Relaxed structures from a DFT study of B on La's site in LaAlO3 (R-3c)

They can include metastable forms and reference structures, such as a clean host or a free molecule. Learned potentials proposed many of the starting structures, and made any amorphous part.

A periodic cell (Al40BLa39O120, charge -1, atomic moments summing to 0.6 μB), relaxed in r2SCAN:
200
Lattice="-2.6844 -4.6495 13.1107 8.0532 7.7492 8.7405 -13.4219 1.5498 4.3702" pbc="T T T"
B -1.188 0.28 2.866
O -1.238 1.776 3.037
O 1.475 2.444 3.234
O -2.585 -0.101 3.408
Al -8.033 1.543 4.375
Al -13.366 1.595 4.436
Al -2.679 1.553 4.425
O -2.495 3.195 5.264
O 2.822 3.152 5.388
La -2.566 -1.56 5.485
O -6.733 0.709 5.478
O -9.389 0.891 5.503
O -4.077 0.933 5.478
La 0.059 3.008 5.456
La -5.369 3.099 5.481
O -1.442 0.816 5.637
O 1.363 0.923 5.586
Al -5.348 -0.013 6.55
Al 0.01 -0.005 6.514
Al -2.66 4.644 6.546
Al -10.757 0.024 6.575
Al 2.691 4.633 6.556
O -6.649 -0.959 7.582
O -1.286 -0.92 7.631
O -9.326 -0.756 7.617
O -3.96 -0.728 7.625
O -9.291 3.733 7.629
O -3.934 3.666 7.569
O 1.412 3.707 7.606
O -6.61 3.939 7.609
O -1.265 3.902 7.587
O 4.096 3.912 7.61
La 5.348 6.199 7.589
O -10.68 1.496 7.717
La -8.072 1.533 7.653
O -5.484 1.482 7.724
La -2.648 1.527 7.683
O 2.587 6.126 7.749
O -0.075 1.476 7.771
Al -2.67 -1.553 8.749
Al -10.758 3.064 8.72
Al -5.346 3.093 8.737
Al 0.016 3.093 8.741
O -7.888 0.056 9.748
O -5.184 4.719 9.739
O 0.137 4.708 9.743
La -5.359 0.003 9.83
La 0.023 0 9.823
La -10.832 0.054 9.757
O -2.549 0.056 9.771
La -8.06 4.631 9.824
La 2.679 4.643 9.83
La -2.672 4.656 9.847
O -1.373 -2.373 9.858
O -4.056 -2.182 9.898
O -13.341 -0.033 9.874
O -9.42 2.295 9.887
O -4.083 2.266 9.883
O 1.305 2.303 9.898
O -6.751 2.505 9.883
O -1.394 2.495 9.879
O -1.368 6.92 9.853
O 4.051 7.007 9.888
O 1.333 7.116 9.896
O 6.775 7.405 10.228
Al -8.045 1.55 10.924
Al -2.673 1.553 10.936
Al 5.376 6.132 10.943
Al 0.011 6.192 10.924
Al -5.369 6.204 10.958
O -6.649 5.224 11.935
O 4.049 5.29 11.931
La -13.397 -1.539 12.008
La -8.095 -1.533 11.972
La -2.648 -1.545 12.009
O -9.329 0.602 11.967
O -3.95 0.612 11.998
O 1.416 0.59 11.965
O -12.02 0.8 12.003
O -6.639 0.835 11.975
O -1.262 0.843 11.986
La -10.722 3.083 12.008
La -5.363 3.112 12.019
La 0.015 3.094 12.027
O -1.283 5.264 11.969
O -3.97 5.496 12.011
O 1.396 5.458 11.993
La 2.661 7.733 12.028
La -2.664 7.751 12.048
O -4.017 -3.842 12.065
O -10.847 -1.635 12.138
O -5.513 -1.582 12.062
O -0.138 -1.621 12.12
O -8.166 3.029 12.135
O 2.568 3.032 12.127
O -2.813 3.052 12.095
O -0.087 7.691 12.081
O -5.609 7.695 12.212
Al -10.727 0.003 13.111
Al -5.365 0.014 13.102
Al 0.013 -0.008 13.119
Al -2.678 4.648 13.121
Al -8.025 4.669 13.11
Al 2.701 4.654 13.119
O -2.4 -2.939 13.977
O -7.872 6.36 14.031
O -7.967 -3.022 14.088
La -5.468 -3.011 14.084
O -10.588 1.637 14.105
O -5.258 1.611 14.119
O 0.187 1.615 14.109
O -2.53 6.227 14.149
O 2.855 6.258 14.112
O -3.965 8.451 14.115
La -10.727 -3.103 14.203
O -6.766 -0.62 14.235
La 2.701 1.548 14.207
La -8.053 1.561 14.198
La -2.68 1.55 14.202
O -1.383 3.793 14.227
O 4.001 3.829 14.227
La -0.014 6.209 14.219
O -4.103 -0.861 14.268
O -9.447 -0.797 14.26
O -12.112 -0.596 14.282
O -1.401 -0.532 14.279
O -6.754 3.867 14.265
O -4.07 4.032 14.258
O -9.416 4.089 14.286
O 1.306 4.053 14.273
La -5.314 6.252 14.276
Al -13.408 -1.555 15.302
Al -8.052 -1.55 15.294
Al -2.633 -1.627 15.271
Al -10.719 3.106 15.305
Al -5.353 3.106 15.299
Al 0.011 3.083 15.295
O -14.726 -2.528 16.26
O -9.318 -2.492 16.343
O -6.609 -2.343 16.308
O -1.29 2.087 16.317
O -6.655 2.167 16.343
O -9.328 2.346 16.349
O -3.959 2.305 16.331
O -6.748 6.802 16.346
O -12.011 -2.279 16.37
La -10.737 -0.006 16.399
La -5.382 0.041 16.373
La 0.023 -0.033 16.385
O 1.409 2.385 16.367
La -8.018 4.634 16.419
La -2.684 4.646 16.394
La 2.701 4.65 16.374
O -3.939 6.776 16.351
O -2.901 -0.194 16.53
O -8.141 -0.083 16.487
O -5.427 4.545 16.51
O -0.148 4.561 16.479
O 5.254 4.595 16.467
Al -8.044 1.538 17.49
Al -2.688 1.508 17.486
Al 2.698 1.553 17.477
Al -5.36 6.233 17.473
Al 0 6.193 17.479
O -10.576 -1.506 18.505
O -7.924 3.139 18.506
O -2.535 3.156 18.461
O 2.836 3.151 18.506
La -13.421 -1.605 18.643
O -12.126 0.708 18.613
O -6.76 0.718 18.622
O -1.397 0.714 18.615
O -9.444 0.927 18.614
O 1.299 0.936 18.625
La -5.359 3.127 18.586
La -0.007 3.1 18.558
O -4.055 5.376 18.614
O 1.303 5.365 18.578
O -6.735 5.527 18.649
O -1.38 5.595 18.643
O -4.083 0.983 18.654
Al -10.719 -0.004 19.671
Al -8.041 4.641 19.68
Al -2.678 4.648 19.661
Al 2.686 4.649 19.651
La -2.682 1.536 20.744
O -9.34 3.72 20.708
O -3.976 3.686 20.686
O 1.368 3.732 20.686
O -1.302 3.883 20.716
O -10.841 1.503 20.836
La -8.04 1.55 20.768
O -6.663 3.903 20.761
O -5.511 1.466 20.885
Al 0 3.098 21.845
Al -5.358 3.1 21.868
O -5.184 4.713 22.853
O -9.432 2.28 22.982
La -8.037 4.662 22.959
O -6.757 2.526 23.062

A periodic cell (Al16BLa15O48, charge -1, net moment 1 μB), relaxed in HSE06 with forces of up to 0.14 eV/Å left:
80
Lattice="-5.3688 3.0997 8.7405 -5.3688 -3.0997 -8.7405 0 -6.1993 8.7405" pbc="T T T"
B -6.573 -2.822 -5.865
Al -5.382 -6.155 -4.387
Al -2.728 -1.583 -4.402
Al -8.075 -1.547 -4.314
O -5.343 -4.657 -3.276
O -4.017 -2.174 -3.162
O -6.81 -2.233 -3.092
Al -5.38 -3.104 -2.242
O -3.99 -3.914 -1.157
La -2.714 -1.557 -1.162
La -5.323 -6.171 -1.133
O -6.687 -4.028 -1.119
La -8.059 -1.555 -1.055
O -5.401 -1.657 -0.937
Al -2.679 -4.633 -0.006
Al -5.323 -9.244 0.058
O -5.097 -7.561 0.827
O -2.521 -2.888 0.87
O -7.957 -3.037 1.001
O -9.313 -0.76 1.014
La -5.414 -3.095 1.071
O -6.777 -5.486 1.158
O -4.066 -5.138 1.199
O -6.681 -0.654 1.17
O -3.988 -0.662 1.174
O -1.284 -0.336 1.516
Al -5.322 -6.27 2.147
Al -2.706 -1.618 2.2
Al -8.098 -1.516 2.202
O -6.643 -7.541 3.017
O -4.059 -2.512 3.127
O -3.917 -6.894 3.209
O -9.363 -2.504 3.199
O -1.42 -2.544 3.222
O -6.702 -2.39 3.233
La -2.687 -4.686 3.29
La -8.078 -4.595 3.252
La -5.43 -0.015 3.285
O -5.581 -4.862 3.438
O -7.96 -0.084 3.387
O -2.583 -0.138 3.455
Al -5.387 -3.111 4.368
O -7.886 -6.07 5.194
O -5.21 -1.441 5.304
La -5.356 -6.281 5.439
O -2.583 -6.133 5.367
La -8.162 -1.5 5.394
O -4.044 -3.869 5.451
O -9.392 -3.832 5.499
La -2.594 -1.57 5.501
O -6.731 0.811 5.528
O -4.087 0.989 5.55
O -1.348 -3.785 5.572
O -6.734 -3.656 5.583
Al -8.049 -4.652 6.534
Al -2.703 -4.657 6.544
Al -5.386 0 6.562
O -9.401 -5.641 7.443
O -4.038 -5.561 7.543
O -6.695 -0.989 7.516
O -6.712 -5.51 7.559
La -5.426 -3.08 7.6
O -4.006 -0.752 7.603
O -1.377 -5.458 7.701
O -2.832 -3.148 7.71
O -8.154 -3.238 7.838
O -5.579 1.463 7.886
Al -5.376 -6.202 8.726
Al -2.704 -1.539 8.74
La -2.8 -4.567 9.718
O -5.332 -4.525 9.655
La -8.068 -4.694 9.891
O -6.749 -2.235 9.915
O -4.07 -2.166 9.895
La -5.356 0.055 9.896
Al -5.378 -3.091 10.922
O -3.959 -3.978 11.911
O -6.651 -4.018 11.955
O -5.398 -1.676 12.173
La -5.412 -3.077 14.206

A periodic cell (Al16BLa15O48, charge +1, net moment 1 μB), relaxed in HSE06 with forces of up to 0.17 eV/Å left:
80
Lattice="-5.3688 3.0997 8.7405 -5.3688 -3.0997 -8.7405 0 -6.1993 8.7405" pbc="T T T"
Al -5.378 -6.162 -4.381
Al -2.727 -1.585 -4.398
Al -8.097 -1.534 -4.266
O -5.392 -4.645 -3.295
O -4.046 -2.176 -3.2
O -6.833 -2.251 -3.076
Al -5.372 -3.107 -2.249
O -3.956 -3.916 -1.201
La -2.728 -1.571 -1.177
La -5.316 -6.142 -1.137
O -6.649 -4.001 -1.062
La -8.004 -1.575 -1.101
O -5.362 -1.644 -0.943
Al -5.35 -9.189 0.01
Al -2.677 -4.631 -0.003
Al -5.378 -0.003 -0.008
O -5.111 -7.557 0.829
O -2.56 -2.895 0.866
O -8.05 -2.987 0.986
La -5.397 -3.096 1.064
O -6.751 -0.656 1.115
O -6.816 -5.48 1.209
O -4.091 -5.137 1.157
O -9.422 -0.736 1.184
O -3.994 -0.665 1.233
O -1.232 -0.317 1.585
Al -5.289 -6.248 2.131
Al -2.727 -1.684 2.215
Al -8.031 -1.564 2.251
B -1.449 0.369 2.753
O -6.559 -7.629 3.076
O -3.871 -6.903 3.162
O -4.02 -2.536 3.186
O -1.374 -2.54 3.178
O -6.646 -2.402 3.175
La -2.684 -4.696 3.311
La -8.069 -4.609 3.278
O -9.315 -2.498 3.263
La -5.416 -0.009 3.294
O -5.553 -4.89 3.447
O -7.954 -0.092 3.379
O -2.535 -0.158 3.473
Al -5.389 -3.123 4.369
O -7.908 -6.08 5.224
O -5.255 -1.451 5.309
O -2.616 -6.142 5.377
La -8.156 -1.506 5.417
La -5.335 -6.261 5.464
O -4.086 -3.881 5.501
O -1.38 -3.805 5.525
O -6.783 -3.655 5.53
La -2.617 -1.617 5.541
O -4.122 0.984 5.516
O -9.443 -3.861 5.565
O -6.757 0.804 5.582
Al -8.044 -4.654 6.546
Al -2.702 -4.665 6.535
Al -5.376 -0.012 6.566
O -9.332 -5.675 7.541
O -6.66 -5.488 7.525
O -3.958 -0.751 7.549
O -4 -5.542 7.601
La -5.446 -3.088 7.572
O -6.643 -0.969 7.591
O -1.358 -5.465 7.681
O -2.777 -3.125 7.682
O -8.116 -3.224 7.83
O -5.498 1.483 7.959
Al -2.706 -1.516 8.737
La -2.87 -4.494 9.639
O -5.361 -4.539 9.681
O -4.095 -2.195 9.839
La -8.022 -4.634 9.875
La -5.384 -0.029 9.904
O -6.784 -2.258 9.967
Al -5.37 -3.1 10.939
O -3.881 -3.984 11.877
O -6.597 -4.027 12.019
O -5.346 -1.679 12.164
La -5.418 -3.062 14.211

A periodic cell (Al16BLa15O48, charge +1, net moment 1 μB), relaxed in HSE06:
80
Lattice="-5.3688 3.0997 8.7405 -5.3688 -3.0997 -8.7405 0 -6.1993 8.7405" pbc="T T T"
Al -2.725 -1.581 -4.394
Al -8.089 -1.524 -4.25
O -5.389 -4.538 -3.438
O -4.03 -2.153 -3.163
O -6.791 -2.187 -3.076
Al -5.375 -3.023 -2.19
O -6.651 -4.065 -1.175
O -4.005 -3.984 -1.246
La -2.704 -1.542 -1.159
La -5.294 -6.224 -1.067
La -8.062 -1.534 -1.033
O -5.361 -1.67 -0.894
Al -5.369 -0.01 0.001
O -5.085 -7.571 0.846
O -2.559 -2.9 0.852
O -7.945 -3.053 0.986
O -9.289 -0.749 1.015
La -5.419 -3.105 1.102
O -6.776 -5.51 1.167
O -4.067 -5.143 1.177
O -6.652 -0.678 1.19
O -3.929 -0.631 1.2
O -1.204 -0.347 1.613
Al -5.287 -6.262 2.14
Al -2.72 -1.68 2.205
Al -8.093 -1.516 2.209
B -1.44 0.359 2.764
O -6.568 -7.623 3.062
O -4.064 -2.505 3.145
O -3.898 -6.895 3.204
La -8.068 -4.592 3.243
O -1.401 -2.563 3.199
O -9.382 -2.491 3.186
O -6.711 -2.413 3.239
La -2.686 -4.71 3.284
La -5.425 -0.004 3.278
O -5.565 -4.874 3.432
O -7.952 -0.087 3.4
O -2.52 -0.162 3.491
Al -5.389 -3.123 4.372
O -7.927 -6.044 5.201
O -5.251 -1.445 5.314
O -2.573 -6.113 5.376
O -4.025 -3.852 5.448
La -8.066 -1.51 5.406
La -5.353 -6.234 5.463
O -9.398 -3.72 5.533
La -2.694 -1.61 5.55
O -6.717 -3.687 5.587
O -1.309 -3.734 5.597
O -6.734 0.823 5.551
O -4.086 0.969 5.558
Al -8.048 -4.642 6.543
Al -2.692 -4.649 6.54
Al -5.388 0.005 6.578
O -9.413 -5.612 7.438
O -6.69 -0.974 7.538
O -6.715 -5.54 7.567
O -4.042 -5.538 7.554
La -5.452 -3.085 7.612
O -3.997 -0.754 7.6
O -1.388 -5.462 7.739
O -2.83 -3.133 7.691
O -8.107 -3.251 7.861
O -5.563 1.475 7.902
Al -8.046 -1.543 8.73
Al -2.694 -1.54 8.733
Al -10.658 -6.138 8.793
La -2.863 -4.514 9.646
O -5.349 -4.532 9.667
La -8.034 -4.705 9.908
O -6.739 -2.223 9.938
O -4.062 -2.19 9.887
La -5.351 0.016 9.868
Al -5.369 -3.099 10.936
O -3.907 -4.015 11.899
O -6.629 -4.018 11.979
O -5.354 -1.704 12.196
Al -5.378 -0.037 13.051
La -5.422 -3.103 14.223

A periodic cell (Al16BLa15O48, charge +1, net moment 1 μB), relaxed in DD-RSH-CAM:
80
Lattice="-5.3688 3.0997 8.7405 -5.3688 -3.0997 -8.7405 0 -6.1993 8.7405" pbc="T T T"
Al -2.727 -1.583 -4.393
Al -8.089 -1.526 -4.245
O -5.388 -4.528 -3.452
O -4.022 -2.154 -3.154
O -6.783 -2.179 -3.075
Al -5.375 -3.009 -2.174
O -6.657 -4.06 -1.182
O -4.012 -3.988 -1.247
La -2.699 -1.539 -1.16
La -5.297 -6.224 -1.064
La -8.062 -1.534 -1.032
O -5.36 -1.664 -0.89
Al -5.371 -0.009 0.002
O -5.086 -7.57 0.846
O -2.568 -2.901 0.857
O -7.946 -3.052 0.98
O -9.288 -0.745 1.018
La -5.42 -3.11 1.104
O -6.768 -5.506 1.162
O -4.057 -5.154 1.174
O -6.655 -0.674 1.189
O -3.936 -0.637 1.207
O -1.22 -0.338 1.613
Al -5.279 -6.263 2.136
Al -2.722 -1.686 2.208
Al -8.097 -1.52 2.21
B -1.455 0.361 2.76
O -6.589 -7.627 3.052
O -3.901 -6.902 3.205
La -8.063 -4.593 3.241
O -1.397 -2.571 3.191
O -9.378 -2.505 3.181
O -4.06 -2.502 3.154
O -6.707 -2.416 3.237
La -2.687 -4.713 3.285
La -5.424 -0.004 3.278
O -5.555 -4.877 3.427
O -7.948 -0.091 3.403
O -2.514 -0.167 3.494
Al -5.388 -3.122 4.373
O -7.935 -6.048 5.204
O -5.263 -1.449 5.321
O -2.575 -6.107 5.376
La -8.056 -1.512 5.412
La -5.352 -6.235 5.462
O -4.028 -3.849 5.455
O -9.4 -3.711 5.532
O -6.725 0.83 5.548
O -6.715 -3.697 5.581
O -1.309 -3.724 5.593
La -2.703 -1.613 5.555
O -4.076 0.956 5.562
Al -8.049 -4.641 6.541
Al -2.69 -4.645 6.538
Al -5.388 0.005 6.577
O -9.408 -5.601 7.445
O -6.694 -0.962 7.54
O -6.713 -5.536 7.567
O -4.04 -5.534 7.559
La -5.456 -3.084 7.615
O -4.006 -0.762 7.604
O -1.383 -5.458 7.737
O -2.826 -3.132 7.691
O -8.099 -3.244 7.85
O -5.553 1.482 7.902
Al -8.047 -1.54 8.727
Al -2.69 -1.537 8.73
Al -10.651 -6.132 8.793
La -2.866 -4.512 9.645
O -5.349 -4.534 9.671
La -8.037 -4.705 9.906
O -6.732 -2.221 9.93
O -4.054 -2.198 9.89
La -5.351 0.018 9.867
Al -5.372 -3.1 10.936
O -3.918 -4.024 11.91
O -6.637 -4.016 11.971
O -5.356 -1.712 12.195
Al -5.377 -0.053 13.036
La -5.422 -3.106 14.229

A periodic cell (Al16BLa15O48, charge -1, net moment 1 μB), relaxed in DD-RSH-CAM with forces of up to 0.10 eV/Å left:
80
Lattice="-5.3688 3.0997 8.7405 -5.3688 -3.0997 -8.7405 0 -6.1993 8.7405" pbc="T T T"
B -6.588 -2.817 -5.872
Al -5.381 -6.155 -4.387
Al -2.728 -1.583 -4.403
O -5.346 -4.663 -3.267
O -4.007 -2.182 -3.157
O -6.805 -2.231 -3.093
Al -5.378 -3.105 -2.243
O -3.992 -3.914 -1.151
La -2.708 -1.554 -1.161
La -5.318 -6.168 -1.134
O -6.694 -4.02 -1.12
La -8.06 -1.55 -1.056
O -5.396 -1.655 -0.939
Al -2.678 -4.633 -0.006
Al -5.319 -9.238 0.06
O -5.101 -7.561 0.829
O -2.53 -2.887 0.878
O -7.965 -3.037 0.998
O -9.31 -0.757 1.016
La -5.416 -3.103 1.07
O -6.77 -5.481 1.154
O -4.057 -5.148 1.196
O -6.68 -0.659 1.167
O -3.993 -0.665 1.176
O -1.295 -0.329 1.515
Al -5.318 -6.274 2.143
Al -2.709 -1.619 2.203
Al -8.099 -1.516 2.202
O -6.659 -7.541 3.009
O -4.061 -2.503 3.132
O -3.919 -6.899 3.211
O -9.359 -2.504 3.202
O -1.421 -2.545 3.225
O -6.699 -2.394 3.23
La -2.685 -4.688 3.29
La -8.073 -4.59 3.253
La -5.433 -0.01 3.284
O -5.57 -4.865 3.433
O -7.947 -0.085 3.388
O -2.578 -0.136 3.452
Al -5.387 -3.11 4.37
Al -2.709 1.55 4.429
O -7.894 -6.077 5.195
O -5.228 -1.443 5.308
La -5.359 -6.285 5.437
O -2.591 -6.132 5.368
La -8.167 -1.505 5.394
O -4.041 -3.863 5.451
O -9.39 -3.834 5.498
La -2.591 -1.573 5.498
O -6.725 0.819 5.528
O -1.346 -3.791 5.571
O -6.728 -3.67 5.58
O -4.079 0.976 5.55
Al -8.048 -4.652 6.534
Al -2.703 -4.656 6.542
Al -5.386 -0.003 6.561
O -9.401 -5.631 7.446
O -4.039 -5.556 7.545
O -6.701 -0.976 7.519
O -6.711 -5.509 7.558
La -5.424 -3.074 7.599
O -4.011 -0.758 7.604
O -1.375 -5.458 7.698
O -2.824 -3.148 7.709
O -8.14 -3.234 7.831
O -5.567 1.467 7.889
Al -5.378 -6.203 8.724
Al -2.704 -1.539 8.739
La -2.807 -4.565 9.713
O -5.336 -4.527 9.658
La -8.073 -4.696 9.89
O -6.742 -2.23 9.909
O -4.062 -2.174 9.899
La -5.36 0.053 9.901
Al -5.38 -3.089 10.923
O -3.968 -3.982 11.919
O -6.658 -4.01 11.951
O -5.392 -1.676 12.171
La -5.414 -3.079 14.206

A periodic cell (Al16BLa15O48, charge +1, net moment 1 μB), relaxed in DD-RSH-CAM:
80
Lattice="-5.3688 3.0997 8.7405 -5.3688 -3.0997 -8.7405 0 -6.1993 8.7405" pbc="T T T"
Al -5.377 -6.162 -4.384
Al -2.724 -1.59 -4.399
Al -8.099 -1.537 -4.266
O -5.392 -4.654 -3.286
O -4.031 -2.186 -3.191
O -6.826 -2.247 -3.081
Al -5.369 -3.107 -2.252
O -3.962 -3.917 -1.195
La -2.719 -1.57 -1.172
La -5.321 -6.137 -1.14
O -6.658 -3.988 -1.064
La -8.001 -1.576 -1.111
O -5.363 -1.641 -0.944
Al -5.36 -9.175 -0.006
Al -2.676 -4.629 -0.005
O -5.118 -7.553 0.824
O -2.567 -2.9 0.876
O -8.059 -2.98 0.982
La -5.39 -3.102 1.064
O -6.766 -0.653 1.108
O -6.811 -5.468 1.204
O -4.081 -5.148 1.153
O -9.429 -0.712 1.216
O -4.003 -0.674 1.237
O -1.239 -0.309 1.582
Al -5.282 -6.25 2.123
Al -2.732 -1.691 2.219
Al -8.014 -1.57 2.266
B -1.462 0.37 2.746
O -6.582 -7.629 3.064
O -3.871 -6.912 3.16
O -4.016 -2.533 3.197
O -1.374 -2.544 3.176
O -6.636 -2.416 3.168
La -2.683 -4.7 3.311
La -8.066 -4.611 3.282
O -9.305 -2.497 3.27
La -5.415 -0.005 3.297
O -5.539 -4.9 3.444
O -7.922 -0.102 3.396
O -2.533 -0.159 3.465
Al -5.387 -3.123 4.37
O -7.916 -6.091 5.229
O -5.275 -1.455 5.315
O -2.629 -6.141 5.376
La -8.152 -1.514 5.426
La -5.333 -6.264 5.462
O -4.087 -3.878 5.503
O -1.385 -3.809 5.517
O -6.778 -3.67 5.522
La -2.619 -1.617 5.538
O -4.113 0.97 5.516
O -9.444 -3.866 5.569
O -6.749 0.817 5.589
Al -8.042 -4.656 6.546
Al -2.705 -4.662 6.531
Al -5.378 -0.01 6.568
O -6.653 -5.485 7.518
O -9.325 -5.671 7.556
O -4.001 -5.537 7.603
La -5.448 -3.083 7.567
O -6.648 -0.958 7.596
O -3.966 -0.757 7.55
O -1.36 -5.459 7.671
O -2.774 -3.123 7.679
O -8.106 -3.221 7.824
O -5.497 1.492 7.969
Al -5.383 -6.201 8.73
Al -2.709 -1.511 8.738
La -2.877 -4.486 9.634
O -5.365 -4.54 9.681
O -4.091 -2.2 9.84
La -8.02 -4.619 9.875
La -5.383 -0.034 9.9
O -6.776 -2.254 9.959
Al -5.371 -3.099 10.939
O -3.89 -3.989 11.884
O -6.602 -4.017 12.015
O -5.342 -1.678 12.159
La -5.421 -3.067 14.207

A periodic cell (Al16BLa15O48, charge -1, net moment 1 μB), relaxed in HSE06:
80
Lattice="-5.3688 3.0997 8.7405 -5.3688 -3.0997 -8.7405 0 -6.1993 8.7405" pbc="T T T"
Al -5.362 -3.091 -8.684
B -5.003 -1.917 -5.065
Al -5.377 -6.143 -4.386
Al -8.013 -1.623 -4.333
O -4.431 -2.151 -3.697
O -5.422 -4.712 -3.202
O -7.001 -2.458 -3.014
Al -5.437 -3.112 -2.241
O -3.848 -3.741 -1.331
La -5.364 -6.198 -1.135
La -8.099 -1.575 -1.051
O -5.321 -1.539 -1.139
La -2.666 -1.527 -1.024
O -6.522 -3.982 -0.889
Al -8.053 -4.655 0.022
O -5.399 -7.61 0.898
O -4.179 -5.264 1.008
O -2.704 -3.06 1.022
O -6.779 -0.724 0.991
O -1.477 -0.707 0.976
O -8.094 -3.077 1.052
La -5.364 -3.05 1.093
O -9.4 -0.792 1.094
O -4.128 -0.824 1.189
O -6.906 -5.501 1.365
Al -5.362 -6.178 2.128
Al -8.085 -1.517 2.203
Al -2.633 -1.53 2.216
O -3.963 -7.14 3.095
O -6.591 -2.368 3.123
O -1.32 -2.457 3.166
La -8.087 -4.598 3.301
La -2.646 -4.601 3.267
O -3.933 -2.45 3.341
O -7.83 -0.046 3.34
La -5.332 -0.017 3.262
O -5.311 -4.765 3.391
O -9.26 -2.444 3.355
O -2.799 -0.059 3.351
O -6.257 -7.316 3.535
Al -5.372 -3.088 4.375
Al -7.985 1.535 4.356
O -7.967 -6.167 5.391
O -2.802 -6.17 5.37
O -6.823 -3.754 5.406
O -1.463 -3.836 5.387
La -2.639 -1.556 5.41
La -8.102 -1.537 5.405
O -5.425 -1.468 5.376
O -4.248 0.952 5.36
La -5.387 -6.06 5.584
O -9.496 -3.921 5.557
O -4.151 -3.84 5.643
O -6.972 0.744 5.685
Al -8.053 -4.628 6.556
Al -2.681 -4.646 6.568
Al -5.385 0.003 6.562
O -1.239 -5.456 7.489
O -3.859 -0.763 7.456
O -6.601 -5.327 7.588
O -9.281 -5.525 7.669
O -8.089 -3.112 7.699
O -2.612 -3.148 7.744
La -5.36 -3.038 7.692
O -5.354 1.493 7.719
O -3.906 -5.483 7.75
O -6.538 -0.899 7.776
Al -8.043 -1.536 8.734
Al -5.352 -6.187 8.753
O -4.202 -2.192 9.714
La -8.075 -4.738 9.796
O -5.362 -4.626 9.838
La -2.622 -4.703 9.86
La -5.357 0.118 9.904
O -6.881 -2.401 9.993
Al -5.349 -3.088 10.927
O -3.741 -3.801 11.856
O -5.319 -1.595 12.071
O -6.536 -3.945 12.162
La -5.349 -3.061 14.227

A periodic cell (Al16BLa15O48), relaxed in HSE06 with forces of up to 0.23 eV/Å left:
80
Lattice="-5.3688 3.0997 8.7405 -5.3688 -3.0997 -8.7405 0 -6.1993 8.7405" pbc="T T T"
Al -5.378 -6.154 -4.387
Al -2.723 -1.584 -4.397
Al -8.094 -1.528 -4.249
O -5.381 -4.629 -3.313
O -4.031 -2.174 -3.181
O -6.814 -2.226 -3.078
Al -5.378 -3.103 -2.241
O -3.978 -3.929 -1.182
La -2.713 -1.565 -1.17
La -5.297 -6.167 -1.139
O -6.668 -4.024 -1.092
La -8.055 -1.551 -1.038
O -5.369 -1.656 -0.928
Al -8.066 -4.627 0.007
Al -5.368 -0.007 -0.007
O -5.087 -7.554 0.824
O -2.523 -2.892 0.861
O -7.963 -3.042 1.012
O -9.29 -0.741 1.016
La -5.424 -3.097 1.071
O -6.789 -5.511 1.187
O -4.07 -5.126 1.188
O -6.652 -0.676 1.18
O -3.929 -0.637 1.192
O -1.2 -0.346 1.614
Al -5.285 -6.253 2.129
Al -2.725 -1.681 2.208
Al -8.093 -1.517 2.208
B -1.435 0.359 2.765
O -6.557 -7.629 3.069
O -4.068 -2.518 3.13
O -3.892 -6.898 3.192
O -1.417 -2.552 3.216
O -9.371 -2.484 3.198
O -6.703 -2.4 3.24
La -2.678 -4.699 3.297
La -8.079 -4.58 3.262
La -5.435 -0.018 3.295
O -5.573 -4.882 3.443
O -7.95 -0.08 3.386
O -2.535 -0.157 3.484
Al -5.386 -3.117 4.372
O -7.887 -6.059 5.201
O -5.21 -1.443 5.311
O -2.592 -6.14 5.379
La -8.155 -1.5 5.392
La -5.35 -6.262 5.462
O -4.033 -3.866 5.45
O -9.383 -3.801 5.51
O -6.737 0.811 5.544
O -1.334 -3.806 5.575
O -6.724 -3.668 5.586
La -2.603 -1.607 5.553
O -4.098 0.99 5.555
Al -2.698 -4.663 6.537
Al -8.044 -4.65 6.538
Al -5.385 0.002 6.571
O -9.403 -5.632 7.433
O -6.683 -0.984 7.533
O -6.713 -5.524 7.568
O -4.037 -5.535 7.56
La -5.451 -3.074 7.589
O -3.993 -0.744 7.603
O -1.391 -5.471 7.737
O -2.816 -3.127 7.687
O -8.13 -3.242 7.848
O -5.57 1.47 7.908
Al -8.044 -1.533 8.737
Al -10.656 -6.129 8.781
La -2.854 -4.507 9.641
O -5.341 -4.529 9.665
La -8.047 -4.696 9.897
O -6.749 -2.234 9.934
O -4.068 -2.19 9.877
La -5.347 0.03 9.893
Al -5.37 -3.092 10.932
O -3.897 -3.999 11.896
O -6.62 -4.017 11.982
O -5.363 -1.682 12.177
La -5.422 -3.069 14.212
